DFT results

Cu2CeO3 (P63cm)
functional: r²SCAN
magnetic moment per atom: 0.00 μB/atom

AlBiBa3O3(102) surface (P21/m)
functional: r2SCAN+rVV10
surface energy γ: 0.77 J/m^2

CaPd2Si2 (I4/mmm), (101) surface
functional: r²SCAN
surface energy γ: 1.28 J/m^2

Heusler AlTaNi2(110) surface
functional: RPBE
Cl adsorption energy (RPBE): -1.97 eV
*OH adsorption energy ΔE from RPBE: -1.58 eV
energy of adsorption of Cl minus that of OH using the Hammer–Hansen–Nørskov revised PBE (RPBE) functional: -0.40 eV

Ta6CN2 (P-31m)
functional: r²SCAN
volume per atom: 13.4 Å3/atom

Heusler InZrAu2(331) surface (Fm-3m)
functional: r²SCAN
E_vac − EF: 4.55 eV

copper(II) sulphide (R-3m)
functional: r²SCAN
theoretical density: 4.68 g/cm³
energy relative to competing phases: -34 meV/atom
cohesive energy: 3.72 eV atom⁻¹
electronic density of states at the Fermi level N(EF): 0.62 per eV per atom
experiment: CuS (P63/mmc): cohesive energy = 670.2 kJ/mol (298.15 K, atomisation enthalpy at 298 K); CuS (covellite, P63/mmc): density = 4.64 g/cm³ (294.35 K, natural mineral)

Ge, doped with 10^20.3 cm⁻³ Ga, grown at 700 °C
functional: VASP (PBEsol with hybrid band edges)
remark: in holes, at the solubility limit
log10 of the doping limit in cm⁻³: 20.49

In4NiPa2Te2 (I-4m2)
functional: r²SCAN
theoretical density: 8.99 g/cm³
energy relative to competing phases: 138 meV/atom
cohesive energy: 3.90 eV atom⁻¹
electronic density of states at the Fermi level N(EF): 0.76 per eV per atom

scotlandite (lead sulphite)
functional: HSE
calculated Eg^dir: 4.51 eV

1T-Nb2CS2
functional: r2SCAN+D4
volume per atom: 16.2 Å3/atom
experiment: volume = 15.82 Å³/atom (diffraction)

H in Cu with 1000 ppm Ti at 455 °C
functional: GGA-PBE
E_mig: 0.355 eV
binding energy Eb of the trap site: 0.177 eV